Computed values

With PBE, we obtain for a (001) film of CuAuSn (about 13 Å thick) a WF of 4.50 eV.
With PET-MAD-S 1.6 (machine-learned potential), we obtain for TiHfNbC3 (P3m1) a formation energy per atom of -0.97 eV atom⁻¹.
Calculations on cadmium at the aluminum position (site 1 of 2) in Al₂Ag₃Ni₃ (No. 25) (x_Cd = 25%) with PBEsol yield a density of states N(E) averaged over approximately EF ± 0.4 eV of 0.631 states/eV per atom.
Calculations on a neutral Al vacancy (6-fold site) in Al2O3 (R3m) (35-atom cell, Al-rich) with PET-OMat-S+D3(BJ) (machine-learned potential) yield a formation energy of 11.49 eV.
With EAM (force field), we obtain for WTa (100) (No. 65) (t_film = 6.4 Å) a γ_surf of 2.65 J m-2.
With PBE, we obtain for a neutral vacant aluminum site (11-fold site) in Al₉Sr₅ (No. 166) (28-atom host supercell) a density of states N(E) averaged over approximately EF ± 0.4 eV of 0.486 states/eV per atom.
Calculations on a 2D sheet of ordered Sn₀.₅Ge₀.₅Se (No. 26) (thickness of 2 layers) with LDA (remark: doubtful) yield an electron affinity χ of 4.30 eV.
When SrZrO3 (orthorhombic perovskite, Pnma) is measured, the formation enthalpy is -1768 kJ/mol (powder, 298.15 K, emf third-law analysis combined with binary oxide data). With r2SCAN, we obtain for SrZrO₃ (strontium zirconium oxide) (No. 74) (remark: doubtful: it includes the strain energy of another functional's geometry) a formation energy per atom of -3.64 eV atom⁻¹.
With MACE-MPA-0 (machine-learned potential), we obtain for a neutral Pt vacancy (6-fold site) in NiPt3Si4 (I4mm) (32-atom cell, from the pure elements) a formation energy of 2.00 eV.
Calculations on the (100) face of Ga₂Te₅ (digallium pentatelluride) (No. 87) (t_film = 11.8 Å) with PBE yield an ionisation energy of 5.16 eV.
Calculations on VTaN₂ (100) (No. 44) (t_film = 5.7 Å) with MACE-MPA-0 (machine-learned potential) yield a γ_surf of 1.88 J m-2.
With MACE-MPA-0 (machine-learned potential), we obtain for a neutral vacant germanium site (6-fold site) in SnGe₂N₄ (No. 74) (28-atom supercell, referenced to the pure elements) a formation energy of 5.04 eV.
With PBEsol, we obtain for SnPb₃ (0001) (No. 194) (t_film = 11.3 Å) an average nearest-neighbor distance of 3.280 angstrom, a film thickness t from the outermost nuclear positions of 8.283 angstrom and a min. internuclear distance of 3.276 angstrom.
Measurements on GaSe (phase not stated) find a formation enthalpy of -161.2 kJ/mol. With r2SCAN, we obtain for GaSe (gallium(II) selenide) (No. 194) (remark: doubtful: it includes the strain energy of another functional's geometry) a formation energy per atom of -0.39 eV atom⁻¹.
Calculations on ordered Ge₀.₁₂₅Si₀.₈₇₅ (No. 6) with PBEsol yield a calculated HOMO-LUMO energy gap ΔEHL of 0.199 eV.
Calculations on the (100) face of Mg₂SnO₄ (magnesium orthostannate) (No. 55) (t_film = 10.4 Å) with r2SCAN yield an ionisation energy of 6.83 eV.
With HSE06, we obtain for SnCuF₆ (No. 2) (remark: doubtful) a calculated widest gap in the density of states around EF of 4.360 eV.
Calculations on FeLiN (112̄0) (No. 186) (t_film = 8.8 Å) with PET-OMat-S (machine-learned potential) yield a γ_surf of 1.16 J m-2.
Calculations on a 2D sheet of GeAsSe (No. 52) (thickness of 3 layers) with HSE06@PBE yield a calculated lowest direct band-gap energy E_dir of 2.593 eV.
Calculations on the neutral carbon interstitial in CuPd₃ (No. 139) (32-atom host supercell) with LDA (remark: doubtful) yield a density of states N(E) averaged over approximately EF ± 0.4 eV of 0.856 states/eV per atom.
Calculations on rock-salt cadmium(II) oxide (001) (t_film = 7.1 Å) with PBE+D3(BJ) yield a density of states N(E) averaged over approximately EF ± 0.2 eV of 0.061 states/eV per atom.
With PBE, we obtain for AlInGa2As4 (Pm) a calculated VBM–CBM gap of 0.00 eV.
Calculations on a neutral phosphorus-on-gallium antisite defect (site 2 of 3) in Ga₃AlB₂P₆ (No. 6) (24-atom supercell, referenced to the pure elements) with PBEsol (remark: doubtful: it includes the strain energy of another functional's geometry) yield a formation energy of 1.88 eV.
With PBE+D3(BJ), we obtain for a neutral S vacancy (site 3 of 3) in LiTi3S6 (P-3m1) (40-atom cell, from the pure elements) a formation energy of 3.92 eV.
With PBE, we obtain for the (100) surface of bridgmanite (MgSiO3) (Pnma) (7.4 Å film) an electron affinity χ of 3.17 eV.
Calculations on ordered PbTe₀.₂₅S₀.₇₅ (No. 221) with PBEsol yield a Voigt–Reuss–Hill shear modulus of 31.50 GPa, a Young's modulus (Voigt–Reuss–Hill average) of 79.42 GPa, a VRH Poisson's ratio of 0.261, an isotropic aggregate VP of 3.551 km s⁻¹, a polycrystalline transverse sound velocity of 2.020 km s⁻¹ and an elastic Debye temperature θD of 219.4 K.
Calculations on Ti₅HfN₆ (100) (No. 12) (t_film = 9.0 Å) with PBEsol yield an average nearest-neighbor distance of 2.039 angstrom, a film thickness t from the outermost nuclear positions of 7.497 angstrom and a min. internuclear distance of 1.974 angstrom.
With PBE, we obtain for the (001) surface of Ni3In2Sb2 (C2/m) (5.1 Å film) a γ_surf of 0.75 J m-2.
With HSE06, we obtain for HfSi₃O₈ (No. 5) a calculated VBM–CBM gap of 6.79 eV.
Experimentally, the (110) surface of ZnSe (F-43m) has an electron affinity of 4.12 eV ((110) face, photoemission ionisation energy minus band gap). Calculations on zinc-blende ZnSe (110) (No. 216) (t_film = 4.0 Å) with PBE yield an electron affinity χ of 3.31 eV.
With PW91, we obtain for VScSi₂S₂ (No. 99) a density of states N(E) averaged over approximately EF ± 0.4 eV of 0.457 states/eV per atom.
With r2SCAN+D3(BJ), we obtain for MoWTa₂S₈ (No. 25) a lattice parameter along the a axis of 3.254 angstrom, a b-axis length of 12.21 angstrom and a c of 5.646 angstrom.